Computed values

r²SCAN+D3(BJ) predicts that monoclinic indium(II) selenide (space group C2/m) has a softest optical mode frequency at q = 0 (negative if unstable) of 38.42 cm⁻¹. DFT-PBEsol predicts that tetragonal ZnSc$_2$ZrN$_4$ (space group I-4) has an ε(0) of 13.1. DFT-r2SCAN predicts that tetragonal Rb$_2$TeO$_2$F$_4$ (space group I4/m) has a calculated energy gap of 4.10 eV. DFT-PBEsol predicts that orthorhombic TlLiCu$_2$Br$_4$ (space group I222) has an electron band mass of 0.97 m_0. HSE06+D3(BJ) gives 1T-VS2 (space group P-3m1) (+2.25% shear strain between [11-20] and [0001]) (remark: without LO-TO splitting) an ω$_{max}$(Γ) of 443 cm⁻¹. As measured, unstrained VS2 (P-3m1) has a highest zone-centre phonon of 390 cm⁻¹ (powder, 5 K, far-infrared absorption in a CsI pellet). DFT-HSE06 gives BeZn4Se2Te3 (space group Cm) a calculated energy gap of 2.12 eV. PET-OMAD-S+D3(BJ) (machine-learned potential) gives rhombohedral NaPt$_2$S$_3$ (space group R-3m) (remark: without LO-TO splitting) an ω$_{max}$(Γ) of 358 cm⁻¹. DFT-PBEsol gives TiBiS2 (space group P-6m2) (+1.8% shear strain between [11-20] and [0001]) (remark: doubtful) a ⟨v$_F$⟩ of 4.355 10⁵ m/s. DFT-HSE06 gives hexagonal TiNiSi (space group P6$_3$mc) an elastic stiffness c33 of 269.4 GPa, an elastic stiffness c44 of 117.9 GPa, an isotropic Poisson ratio (VRH) of 0.241, a polycrystalline longitudinal sound velocity of 7.593 km/s, a S-wave velocity of the polycrystalline material of 4.435 km/s and a θ$_D$ from elastic constants of 620.4 K. DFT-HSE06 predicts that Cs3TaS4 (space group I-43m) (on the lattice of Tl3TaS4) (remark: without LO-TO splitting) has an ω$_{max}$(Γ) of 440 cm⁻¹. DFT-PBEsol predicts that tetragonal Ni$_2$CuSi (space group I4/mmm) has a cell volume per atom of 10.7 A^3/atom. DFT-PBEsol predicts that orthorhombic CaIrAg (space group Imma) has a softest optical mode frequency at q = 0 (negative if unstable) of 76.03 cm⁻¹, a λ$_e$-ph of 0.827 and an electron MFP at 300 K of 3.884 nm. HISS gives tetragonal Ir$_5$Ni (space group P4/mmm) a density of electronic states g(E) within roughly 0.4 eV on either side of the Fermi level of 0.589 states/eV per atom. DFT-PBEsol predicts that triclinic MgZnHg$_2$O$_4$ (space group P-1) has an ε(0) of 13.7. MS-B86bl gives MgLaCu2 (space group P63/mmc) an E$_f$ of -0.17 eV/atom. EV93 gives NaIn2Br3 (space group Immm) a ⟨ε$_∞$⟩ of 4.539 and a zero-frequency electronic refractive index (directional average) of 2.131. DFT (LDA) predicts that trigonal titanium(IV) oxide (space group P3$_2$21) has a calculated smallest direct gap of 3.570 eV. In experiments on TiO2 (anatase, I41/amd), the smallest direct gap is 3.98 eV (experiment quoted from earlier work). DFT-HSE06 predicts that Ba4SiGeTe8 (space group Pm) has a calculated energy gap of 1.41 eV. r²SCAN+rVV10 gives rhombohedral Sr$_2$AsCl (space group R-3m) (+3% biaxial (0001) strain at constant perpendicular cell length) a strain energy of 14.62 meV per atom and an average of the two in-plane principal stresses (tension taken as positive) of 2.399 GPa. LDA+U predicts that rhombohedral GdGa$_3$O$_6$ (space group R3) (+2.4% [0001] uniaxial strain, lateral dimensions fixed) has a magnetic moment per atom of 0.70 μ_B/atom. DFT-PBEsol predicts that tetragonal CsNaLi$_2$Te$_2$ (space group P4mm) has a mass per unit volume of 3.721 g/cm³, an average nearest-neighbor distance ⟨d$_{NN}$⟩ of 2.996 Å, a lattice constant a of 4.655 Å, a cell length c of 8.752 Å and an average distance from the Na site to its 14 nearest neighbors of 3.764 Å. DFT-PBEsol predicts that tetragonal MnZnSn (space group P4/nmm) (lattice parameters set to MnZnGe values) has a magnetic moment per atom of 0.65 μ_B/atom. DFT (LDA) gives orthorhombic B$_3$NP$_2$ (space group Imm2) (uniaxial strain ε = +1.5% along [010]) a cell volume per atom of 9.5 A^3/atom. DFT-r2SCAN gives LaCu3Si (space group P4mm) an E$_f$ of -0.35 eV/atom. WC gives B11 TiAg (space group P4/nmm) (remark: doubtful) a density of electronic states g(E) within roughly 0.2 eV on either side of the Fermi level of 0.590 states/eV per atom and a ⟨v$_F$⟩ of 2.399 10⁵ m/s. DFT-HSE06 predicts that YCd2SbO6 (space group R3) has a softest optical mode frequency at q = 0 (negative if unstable) of 88.40 cm⁻¹. DFT-HSE06 gives tetragonal SrZnSi$_3$ (space group I4mm) a cell volume per atom of 19.4 A^3/atom. vdW-DF-cx predicts that triclinic Sr$_2$TlInBr$_5$Cl (space group P1) has an E$_f$ of -1.94 eV/atom. DFT-r2SCAN predicts that orthorhombic CaNiOS (space group Cmc2$_1$) has a cell volume per atom of 15.7 A^3/atom. TM predicts that tetragonal CaNi$_2$SiAs (space group I4mm) has a calculated energy gap of 0.00 eV. PET-OMAD-S+D3(BJ) (machine-learned potential) predicts that rhombohedral Cu$_2$SnCl$_6$ (space group R3) has a Hill-averaged shear modulus G$_H$ of 11.08 GPa, an aggregate Young's modulus Y (VRH) of 28.61 GPa, an elastic stiffness c11 of 52.75 GPa, an elastic stiffness c12 of 20.76 GPa, an elastic stiffness c13 of 8.29 GPa and an elastic stiffness c33 of 34.23 GPa. DFT-r2SCAN gives Mo3Pb (space group Pm-3n) an E$_f$ of 0.41 eV/atom.